Computed values

Task: estimate the r2SCAN+rVV10 result for t-Te.
Answer: volume per atom 34.2 Å³/atom
As measured, Te (P3121) has a volume of 34.00 Å³/atom (diffraction).

Q: What does r²SCAN give for Nb$_5$Ir$_5$Ga$_3$As$_2$ (I$\bar{4}$m2)?
A: The calculated band-gap energy is 0.00 eV.

Q: What does G₀W₀@r2SCAN give for Rb$_2$MgSbI (P4/nmm) (start: r²SCAN)?
A: The G0W0-corrected r2SCAN minimum direct band gap is 2.15 eV and the offset of the smallest direct gap above the band gap in G0W0 starting from r2SCAN is 0.00 eV.

Q: What does r²SCAN give for BaTa$_2$Se$_4$ (Cmm2)?
A: The bulk modulus K is 69 GPa.